First-principles data

At the hybrid DFT (HSE06) level, Ni2SiO4 [Fd-3m] (remark: without LO-TO splitting) shows a highest zone-center phonon of 845 cm-1. Measurements on Ni2SiO4 (Fd-3m) find a highest zone-centre phonon of 849 cm⁻¹ (spinel, Raman).
According to DFT (PBEsol), TiMnAu₄ [#65] (remark: doubtful: it relaxed to a cell whose proportions differ from the given one's by over 8%) has a density of states within about 0.4 eV of the Fermi level of 0.458 states/eV per atom, a spin polarisation near the Fermi level of 19.98 %, a highest zone-centre vibration of the computed cell of 237.9 cm⁻¹, a largest spin moment on one atom of 4.017 μB and an energy of mixing from MnAu2 and TiAu2 in the I4/mmm structure of 1.051 meV/atom.
At the WC level, BaRh₃Ga₂ [#191] (remark: doubtful: it includes the strain energy of another functional's geometry) shows a formation energy of -0.6 eV/atom.
At the PET-OMat-S (machine-learned potential) level, InGa3AlP5 [Imm2] (remark: without LO-TO splitting) shows a highest zone-center phonon of 438 cm-1.